InTe (P63/mmc), on the lattice of InSe; PET-OMat-S+D3(BJ) (machine-learned potential); elastic stiffness coefficient c44 5.69 GPa; Poisson's ratio (Voigt–Reuss–Hill average) 0.398
monoclinic InGaAl2As2Sb2 (Pm), (001) in-plane biaxial strain of +1.2%; HSE03; calculated band gap 0.00 eV
B2 iron monoaluminide, (001) in-plane biaxial strain of +1.6%; r²SCAN; magnetic moment 0.98 Bohr magnetons per atom
HfSiGe2 (R3m); GGA-PBE (remark: without LO-TO splitting); highest-frequency Γ mode without LO–TO splitting 331 cm^-1
L12 AuCu3, at a pressure of 4 GPa; EAM (force field); cell volume per atom 12.8 Å^3/atom; vs expt.: AuCu3 (Pm-3m) at ambient pressure: volume 13.08 Å³/atom (diffraction)
monoclinic TaVO5 (Pm); DFT-LDA; hole effective mass (harmonic mean over directions) 1.837 m_e
tetragonal GeY2Te4 (I-4m2); GGA-PBE; ΔEf -0.96 eV/atom
hexagonal TaSiC2 (P63mc); r²SCAN; D(E) averaged from about 0.2 eV below to about 0.2 eV above EF 0.333 states/eV per atom
cubic LiPF4 (P-43m); rSCAN; hole effective mass (harmonic mean over directions) 5.657 m_e
tetragonal Sn2GeSiO8 (I-4); SevenNet-l3i5+D3(BJ) (machine-learned potential); GH 49.90 GPa; isotropic Young's modulus in the Voigt–Reuss–Hill (VRH) scheme 136.9 GPa; elastic stiffness coefficient c11 329.4 GPa; elastic stiffness coefficient c12 185.1 GPa; elastic stiffness coefficient c13 118.2 GPa; elastic stiffness coefficient c33 196.6 GPa
trigonal Sn2GeTe3S2Se (P3m1); HSE; calculated band gap 0.00 eV
CdSnO2 (P4/nmm), at 1.5 GPa; r²SCAN; D(E) averaged from about 0.2 eV below to about 0.2 eV above EF 0.169 states/eV per atom